Simulation summary

compound  space group  case  functional  computed band gap [eV]  observed
Sn5C  No. 156  -  DFT-r2SCAN  0.00  -
ordered Mg0.6Zn0.4  No. 164  -  HSEsol+SOC  0.00  -
V4Ni  No. 12  -3% biaxial strain in the (001) plane  r2SCAN+rVV10  0.00  -
SrSnBr6  No. 225  -  GLLB-SC  2.53  -
RbC2N2Br  No. 12  -2.25% biaxial strain in the (001) plane, other dimensions held  evGW@r2SCAN  9.18  -
Ni2AuIn3  No. 65  -  DFT-r2SCAN  0.00  -
ordered Al1.5Ga0.5Te3  No. 1  -  DFT-HSE06  1.18  -
In2Ga4NP4As  No. 1  +1% biaxial strain in the (100) plane, other dimensions held  DFT-HSE06  0.94  -
SnAs2Te4  No. 166  -  DFT-HSE06  0.44  -
BaCa3Ag2  P4mm  -  DFT-HSE06  0.00  -
strontium zincate  No. 166  +2.4% biaxial strain in the (0001) plane  HLE17  3.15  SrZnO2 (Pnma): band gap 3.95 eV (nanostructure, optical absorption edge)
GaB2N2P  No. 119  -0.5% biaxial strain in the (110) plane  optB88-vdW  1.13  -
ordered Hf0.2Zr0.8S0.6Se1.4  No. 156  +2% uniaxial strain along [11-20]  HSE06+D3(BJ)  1.03  -
AlSiS3  No. 162  -  DFT-HSE06  2.68  -
Ba2NaIn  No. 71  -  HISS  0.00  -
InRhTe2  No. 166  -  WC  0.00  -